DFT results

ε-Cu$_3$Sn (Cmcm) by BEEF-vdW, with its ensemble's spread => formation energy 0.01 eV/atom; vs experimental value: Cu3Sn (ε): formation enthalpy -30 kJ/mol
Hf$_2$Au (I4/mmm) by rev-vdW-DF2 => formation energy -0.46 eV/atom
HoMnO3 (P63cm) by optB86b-vdW => formation energy -2.87 eV/atom
NaClO3 (P213) by DFT-LDA => formation energy -0.99 eV/atom; vs experimental value: formation enthalpy -365.8 kJ/mol (298 K)
Ca$_2$ZnSi$_2$O$_7$ (P$\bar{4}$2$_1$m) by r2SCAN+D4 => formation energy -3.03 eV/atom
CsSmCdSe$_3$ (Cmcm) by revPBE+D3 => formation energy -1.34 eV/atom
Cs$_2$Cd$_3$Te$_4$ (Ibam) by vdW-DF-cx => formation energy -0.70 eV/atom
NiPS3 (C2/m) by r2SCAN0 => formation energy -0.68 eV/atom
K$_2$EuSiSe$_5$ (P2$_1$/c) by r2SCAN+rVV10 => formation energy -1.28 eV/atom
stephanite (Ag$_5$SbS$_4$) by vdW-DF2 => formation energy -0.19 eV/atom
WCl$_4$ (C2/m) by r2SCAN0 => formation energy -1.01 eV/atom; vs experimental value: formation enthalpy -443 kJ/mol (298 K)
β-NaFeO2-type LiGaSe$_2$ by BLYP => formation energy -0.98 eV/atom
zinc-blende BeSe (F$\bar{4}$3m) by DFT-LDA => formation energy -0.82 eV/atom
K$_3$Cu$_3$Th$_2$S$_7$ (Cmcm) by DFT (PBE) => formation energy -1.33 eV/atom
ZrIrSn (P$\bar{6}$2c) by r2SCAN+D3 => formation energy -0.86 eV/atom
Mg$_{10}$Si$_3$O$_{14}$(OH)$_4$ (Pnn2) by revPBE => formation energy -2.31 eV/atom; vs experimental value: Mg10Si3O14(OH)4 (superhydrous B, Pnnm): formation enthalpy -9328 kJ/mol (298 K, drop-solution calorimetry)
scheelite-type PbWO$_4$ by r2SCAN+rVV10 => formation energy -2.11 eV/atom; vs experimental value: formation enthalpy -268.1 kcal/mol (stolzite)
YAG (Y$_3$Al$_5$O$_{12}$) by rev-vdW-DF2 => formation energy -3.48 eV/atom; vs experimental value: formation enthalpy -7177 kJ/mol (298 K, calorimetry)
LaPd2As2 (I4/mmm) by DFT (PBE) => formation energy -0.91 eV/atom
Ba2CoWO6 (Fm-3m, #225) by revPBE => formation energy -2.14 eV/atom
benitoite (BaTiSi$_3$O$_9$) by r2SCAN0 => formation energy -3.28 eV/atom
Pb$_3$BiV$_3$O$_{12}$ (Cc) by r2SCAN+rVV10 => formation energy -2.12 eV/atom
KAg$_2$PS$_4$ (I$\bar{4}$2m) by BEEF-vdW => formation energy -0.51 eV/atom
pyrochlore Yb$_2$Ti$_2$O$_7$ by DFT (PBEsol) => formation energy -3.13 eV/atom
magnetite (Fe$_3$O$_4$) by PBE+U => formation energy -1.65 eV/atom; vs experimental value: formation enthalpy -1118.4 kJ/mol (magnetite, α, 298 K)
tetragonal Heusler Rh$_2$FeSn by rVV10 => formation energy -0.23 eV/atom
Ta$_4$AlC$_3$ MAX phase by r2SCAN+D3 => formation energy -0.67 eV/atom
D022 VPt3 (I4/mmm) by r2SCAN+rVV10 => formation energy -0.52 eV/atom; vs experimental value: formation enthalpy -110 kJ/mol (direct synthesis calorimetry at 1473 K)
Zr$_2$Ag (I4/mmm) by RPBE => formation energy -0.11 eV/atom
NbN (Fm$\bar{3}$m) by revPBE+D3 => formation energy -1.07 eV/atom; vs experimental value: NbN (phase not stated): formation enthalpy -235.1 kJ/mol, or -1.218 eV/atom (298 K)
C14 HfMn$_2$ by SCAN => formation energy -0.15 eV/atom; vs experimental value: formation enthalpy -60.9 kJ/mol (powder, high-temperature direct synthesis calorimetry)
alpha-CaB$_4$O$_7$ by revPBE+D3 => formation energy -2.54 eV/atom; vs experimental value: formation enthalpy -798.8 kcal/mol (single crystal, 298 K)